Calculated properties

At the phonons alone in PBEsol, with the spins held in order, at 300 K level, MgCoNi (space group Cmcm) shows a resistivity due to electron-phonon scattering at 300 K of 13.30 micro-ohm cm and an electronic mean free path ℓ (300 K, phonon scattering only) of 14.0 nm.

At the HSE06 level, Sc2Si2O7 (space group P21/c) (temperature: 300) shows a highest principal lattice thermal conductivity at 300 K from the Peierls–Boltzmann equation with the HSE06 hybrid functional of 8.66 W/m-K, a HSE06-BTE average κ_lat at 300 K with no isotope scattering of 7.82 W/m-K, a 4ph share of the total scattering rate of heat-carrying phonons at 300 K (HSE06 phonon BTE) of 9.4 %, a MFP below which phonons contribute 50% of κ_lat at 300 K (HSE06, BTE) of 49.0 nm, an a-axis lattice thermal conductivity at 300 K (BTE, HSE06) of 7.77 W/m-K and a κ_ph,b (300 K, HSE06 BTE) of 7.47 W/m-K. Experimentally, Sc2Si2O7 (C2/m) has a thermal conductivity of 9.3 W/(m K) (polycrystal, 295 K, steady-state thermoreflectance).

According to Boltzmann equation in r²SCAN, bridgmanite (MgSiO3) (space group Pnma) has a r2SCAN coherence fraction κ_C/(κ_P + κ_C) at 300 K of 5.29 %, a lattice thermal conductivity anisotropy ratio κ_max/κ_min at 300 K (BTE, r2SCAN) of 1.08, a worst-direction phonon thermal conductivity k_ph at 300 K (Boltzmann transport, r2SCAN) of 15.04 W/m-K, a mode-averaged phonon linewidth normalized by frequency at 300 K with the r2SCAN meta-GGA of 1.2 % and a Tr(κ_L)/3 at 300 K from DFT (r2SCAN) and the Boltzmann transport equation of 15.75 W/m-K. When MgSiO3 (Pnma) is measured, the thermal conductivity is 5.1 W/(m K) (perovskite, 300 K, dense body).

At the r²SCAN+rVV10 level, Ca2O4Zr (space group Pbam, No. 55) shows a maximum M_2 (longitudinal acoustic mode) of 0.50 10⁻¹⁵ s³/kg, a maximum n⁷p²/(ρv) for Brillouin scattering of 41.1 10⁻⁹ m² s/kg, an orientation-averaged dn/dp of 1.54 10⁻³ per GPa and a largest stress-optical coefficient of 3.20 per TPa.

At the r²SCAN, for the best-conducting or the mean polarisation level, InNY3 (space group Pm-3m, No. 221) shows a photon energy at which the interband ε_2 reaches 1 for the best-conducting or the mean polarization of 1.07 eV and a first plasmon energy E_p (best-conducting or mean polarisation) of 0.71 eV.

According to r2SCAN, Cr2MnS4 (space group C2/m, No. 12) has a net magnetization of 0.00 μB per atom. When Cr2MnS4 (Fd-3m) is measured, the saturation moment per atom is 0.1757 μB (single crystal, 1.8 K, SQUID magnetometry).

According to r2SCAN, ScPd6In8 (space group R-3) has an E_f of -0.61 eV/atom.

According to HSE06+D3, delta-I3PbRb has an E_f of -1.11 eV/atom.

At the Boltzmann equation in the hybrid HSE06 level, NiV2Te2O10 (space group P-1) shows an off-diagonal share of the phonon thermal conductivity at 300 K calculated with HSE06 of 14.46 % and a mean fractional phonon linewidth ⟨Γ/ω⟩ at T = 300 K from HSE06 of 2.8 %.

According to Boltzmann equation in r²SCAN, rhombohedral LaGaO3 (space group R-3c) has an off-diagonal fraction κ_OD/κ_L at 300 K (BTE, r2SCAN) of 16.00 %, a lattice thermal conductivity anisotropy ratio κ_max/κ_min at 300 K (BTE, r2SCAN) of 1.29, a worst-direction phonon thermal conductivity k_ph at 300 K (Boltzmann transport, r2SCAN) of 3.13 W/m-K, a mode-averaged phonon linewidth normalized by frequency at 300 K with the r2SCAN meta-GGA of 3.7 % and a Tr(κ_L)/3 at 300 K from DFT (r2SCAN) and the Boltzmann transport equation of 3.42 W/m-K.

At the r2SCAN level, the (201) surface of Y3ZrN4 (space group Cmmm) shows a work function Φ of 1.83 eV.

At the r²SCAN with independent particles and HSE06's gap level, NaCa3RuO6 (space group R-3c) (gap: HSE06, wavelength: 193, thickness: 500) shows a difference in optical absorption threshold between polarizations of 0.08 eV, an abs. coeff. (193 nm) of 28.53 per μm, a maximum theoretical power conversion efficiency (PCE) of a solar absorber layer 500 nm thick of 5.7 %, an IPA optical dielectric constant of 4.61 and a reciprocal dispersive power of 7.7.

According to r²SCAN+rVV10, BiHg8 (space group P-1, No. 2) has a hyperbolic bandwidth of 0.00 eV, a chroma √(a*² + b*²) of 4, a lightness L* of 86, a red–green coordinate a* of 3, a b* color value (+ yellow, − blue) of 2 and a minimum ħω_p over polarizations of 5.60 eV.

According to r2SCAN, the (211) surface of cubic Pb2ScTaO6 (space group Fm-3m) has a surface energy σ of 1.02 J/m2.

At the r2SCAN level, the AsNi6Si(221) surface (space group Cmcm, No. 63) (non-spin-polarized) (remark: perhaps lowered by a distortion) shows a surface energy σ of 1.77 J/m2.

At the r²SCAN+rVV10 level, the double perovskite Ba2LiO6Re(331) surface shows a surface energy σ of 0.95 J/m2.

At the r2SCAN level, the DyFe2Si2(001) surface (space group I4/mmm, No. 139) shows a work function Φ of 2.55 eV.

At the r2SCAN level, the CuO4Ru(001) surface (space group Pnc2, No. 30) shows a surface energy σ of 0.87 J/m2.

At the r2SCAN level, As2Cs2Si (space group Ibam, No. 72) shows an electronic part of the relative permittivity at the r²SCAN level of 5.50.

At the r2SCAN level, the Al6Ge5(10-11) surface (space group R-3c, No. 167) shows a surface energy σ of 0.90 J/m2.

According to r2SCAN, Y3Mg2Cu3 (space group Cmcm) has an average volume per atom of 21.7 Å³ per atom.

According to r2SCAN, Cs2AgAlCl6 (space group Fm-3m) has a ρ of 3.80 g cm⁻³, an E_hull (compound itself excluded from the hull) of 30 meV per atom and a cohesive energy per atom of 3.36 eV/atom.

According to r²SCAN+rVV10, Hg3HfSe2Cl6 (space group P21/c) has an E_f of -1.28 eV/atom.

According to r²SCAN+rVV10, AsMnNi6 (space group P4/mmm, No. 123) has a highest magnetic moment on any atom of 3.54 μB, a saturation magnetization of 0.91 T, an unsigned degree of spin polarisation at E_F of 28 % and a magnetic energy difference ΔE = E_other − E_FM (lowest-energy other order) of 33 meV per magnetic atom.

At the HSE06 level, FSSm (space group P4/nmm, No. 129) (remark: 4f levels left out) shows a calculated direct gap E_g^dir of 2.13 eV. In the lab, FSSm (P4/nmm) shows a band gap of 2.53 eV (optical absorption edge).

According to Meep, on r²SCAN, B4Mn (space group P21/c, No. 14) (gap: HSE06, wavelength: 365, period: 100, width: 30, height: 150) has a wire-grid extinction ratio (ER) at λ = 365 nm of 38.1 dB and a WGP transmittance at 365 nm of 63 %.

At the phonons alone in r²SCAN, at 300 K level, N3ScZr2 (space group Immm, No. 71) shows an electron MFP at 300 K (r²SCAN, incl. SOC correction if any) of 7.8 nm and a resistivity due to electron-phonon scattering at 300 K of 13.02 micro-ohm cm.

According to r2SCAN, the tetragonal O3W(111) surface (space group P4/nmm, No. 129) has a surface energy σ of 0.64 J/m2.

At the r2SCAN level, C5Nb5Zr (space group C2/m, No. 12) shows a hyperbolic bandwidth of 0.00 eV, a chroma √(a*² + b*²) of 6, a lightness L* of 77, a red–green coordinate a* of -1, a b* color value (+ yellow, − blue) of 6 and a minimum ħω_p over polarizations of 3.02 eV.

According to HSE06, CClN3Nd2 (space group Cmmm, No. 65) (remark: 4f levels left out) has a calculated direct gap E_g^dir of 3.36 eV and a calculated band gap in the presence of spin-orbit coupling of 2.58 eV.

At the r²SCAN, for the best-conducting or the mean polarisation level, GaTb (space group Cmcm, No. 63) (remark: above a zero of ε1 at 2.00 eV that is too damped to count) shows a first plasmon energy E_p (best-conducting or mean polarisation) of 13.49 eV.

According to HSE06, BaLiSb (space group P63/mmc, No. 194) has a calculated band gap of 1.28 eV.